cubic Li₂O [No. 225], under biaxial strain of -1.5% in the (110) plane by rigid-ion Morse (force field) → atomic volume 8.1 Å^3/atom [experimental value: unstrained Li2O (Fm-3m): volume = 8.26 Å³/atom (diffraction)]
rhombohedral RhAlF₆ [No. 148] by DFT-PBEsol → atomic volume 11.2 Å^3/atom
ringwoodite (Mg₂SiO₄) by r²SCAN+D3(BJ) → atomic volume 9.3 Å^3/atom [experimental value: volume = 9.36 Å³/atom (diffraction)]
rhombohedral Ga₃B₄Sb₇ [No. 160] by DFT-PBEsol → atomic volume 22.1 Å^3/atom
tetragonal Al₂Ga₂InAs₅ [No. 119], [110] axis strained uniaxially by +1.5% by SevenNet-0 (machine-learned potential) → atomic volume 24.9 Å^3/atom
orthorhombic ICl [No. 63] by optB86b-vdW (remark: doubtful: it relaxed to a cell whose proportions differ from the given one's by over 8%) → atomic volume 33.5 Å^3/atom [experimental value: ICl (P21/c): volume = 35.72 Å³/atom (diffraction)]
monoclinic Pb₂MgI₆ [No. 12], [010] axis strained uniaxially by +3% by rVV10 → atomic volume 41.0 Å^3/atom
rhombohedral Te [No. 148], pressurized to 0.5 GPa by r²SCANh → atomic volume 36.3 Å^3/atom [experimental value: Te (P3121) at ambient pressure: volume = 34.00 Å³/atom (diffraction)]
Mg3Rh2Cu [P4/mmm] by DFT (r2SCAN) → atomic volume 14.9 Å^3/atom
monoclinic Y₂Ge₂O₇ [No. 12], under biaxial strain of +1% in the (001) plane by DFT-PBEsol → atomic volume 14.1 Å^3/atom [experimental value: unstrained Y2Ge2O7 (P41212): volume = 13.02 Å³/atom (diffraction)]
tetragonal Sc₂InLaTe₂ [No. 99] by DFT (LDA) → atomic volume 26.2 Å^3/atom
rhombohedral Zn₃RuCa₂ [No. 166] by DFT-PBEsol → atomic volume 18.1 Å^3/atom
orthorhombic CoCr₃ [No. 47] by DFT-PBEsol → atomic volume 11.0 Å^3/atom
monoclinic Hf₂GeS₄Se₂ [No. 8] by vdW-DF → atomic volume 25.6 Å^3/atom
orthorhombic SnO₂ [No. 61] by rigid-ion Morse (force field) → atomic volume 12.4 Å^3/atom [experimental value: SnO2 (P42/mnm): volume = 11.91 Å³/atom (diffraction)]
monoclinic IrCdRbBr₄Cl₂ [No. 5] by DFT (r2SCAN) → atomic volume 32.9 Å^3/atom